Computed values

## Co2 Rh1 Ru1 in P4/mmm, No. 123
PBE results
unit-cell parameter a: 2.628 Å
lattice parameter c: 7.182 Å
mass per unit volume: 10.77 g/cc
avg. NN distance rNN: 2.576 Å
minimum interatomic distance: 2.567 Å

## gamma-Ni, (110) surface plane, 14.7 Å film
PBEsol results
surface formation energy: 2.69 J/m^2
lab value: Ni (Fm-3m): mean surface energy 1.9 J/m² (at high temperature, weighted wire creep)

## CrB-type CaSi in Cmcm, Ga substituting for Si, 25% Ga
PBEsol results
remark: doubtful
average nearest-neighbor distance at the 2-coordinate dopant site: 2.507 Å

## wurtzite-derived MgGeN2, (100) surface plane, 13.8 Å film
PBE+D3 results
ionization potential (IP): 4.83 eV

## Co1 Ge1 Ni1 Si1 in Pmn21, No. 31, (010) surface plane, 10.5 Å film
optB86b-vdW results
remark: doubtful: it includes the strain energy of another functional's geometry
surface formation energy: 2.33 J/m^2

## MgHfN2 in I-42d, (110) surface, 6.9 Å film
PBE results
surface formation energy: 1.75 J/m^2

## Ge6 Ni7 Zr4 in Im-3m, No. 229
PBE results
formation energy from the elements: -0.62 eV/atom

## Si4Ge3C in P-42m, neutral Ge vacancy (site 2 of 2), under -3% of biaxial strain in the (001) plane, 32-atom cell, from the pure elements
WC results
remark: doubtful: it includes the strain energy of another functional's geometry
E_form: 0.59 eV

## Si1 Ta2 in I4/mcm, No. 140, neutral tantalum vacancy (VTa), 24-atom cell, Ta-rich
PBE results
E_form: 2.98 eV

## Ba2 H3 N1 O6 in P-62m, No. 189
PBEsol results
direction-averaged optical dielectric constant: 2.979
n∞ (orientational average): 1.726
ne − no: -0.052
lab value: size of the birefringence 0.08 (at 589.6 nm, retardation in a polarizing microscope)

## t-Te, (10-11) surface plane, 8.4 Å film
HSE06 results
remark: doubtful: the step to a band edge, which was taken from another method's bands, may not hold here
workfunction: 4.88 eV
lab value: Te (P3121): work function 4.95 eV

## L10 PtFe in P4/mmm, (110) surface, 5.7 Å film
PBEsol results
total magnetic moment per atom: 1.76 Bohr magnetons per atom

## zinc-blende GaP in F-43m, No. 216, neutral antisite phosphorus on the gallium sublattice (PGa), 32-atom cell, Ga-rich
MS2 results
remark: doubtful: it includes the strain energy of another functional's geometry
E_form: 4.17 eV

## ordered Al0.5In0.5 in R-3m, No. 166, gallium dopant on an indium site (GaIn), 1 in 16
PW91 results
remark: doubtful: the k-mesh, or the interpolation on it, may be too coarse
density of states N(E) averaged over approximately EF ± 0.4 eV: 0.341 states/eV per atom

## RuCoSi2 in P4/mmm, (110) surface, 4.1 Å film
PBEsol results
workfunction: 5.06 eV

## Fe1 Ni2 in I4/mmm, No. 139, (110) surface plane, 7.1 Å film
AM05 results
remark: doubtful
spin polarization near the Fermi level: -70.84 %